Calculated properties

GaSb (space group Fm-3m) / rev-vdW-DF2 / calculated density: 6.624 g/cm3 / mean nearest-neighbour distance: 2.884 Å / a-axis length: 5.769 Å / shortest Ga–X distance (X any atom): 2.884 Å [experimental value: GaSb (zincblende, F-43m): density = 5610 kg/m³, or 5.61 g/cm³ (298 K)]
Hf2W3N5 (space group P-6m2) / DFT (PBE) / calculated density: 14.82 g/cm3 / mean nearest-neighbour distance: 2.208 Å / a-axis length: 2.959 Å / c-axis length: 14.46 Å / average of the 6 shortest interatomic distances from the Hf site: 2.298 Å
InS (space group P63/mmc) / PBE+D3(BJ) / calculated density: 4.627 g/cm3 / mean nearest-neighbour distance: 2.533 Å / a-axis length: 3.878 Å / c-axis length: 16.19 Å / average of the 3 shortest interatomic distances from the S site: 2.533 Å [experimental value: InS (Pnnm): density = 5.18 g/cm³]
elpasolite Rb2KScF6 (space group Fm-3m) / r2SCAN meta-GGA / calculated density: 3.330 g/cm3 / mean nearest-neighbour distance: 2.302 Å / a-axis length: 9.029 Å / average of the 6 shortest interatomic distances from the Sc site: 2.017 Å [experimental value: a = 9.019 Å (300 K, diffraction)]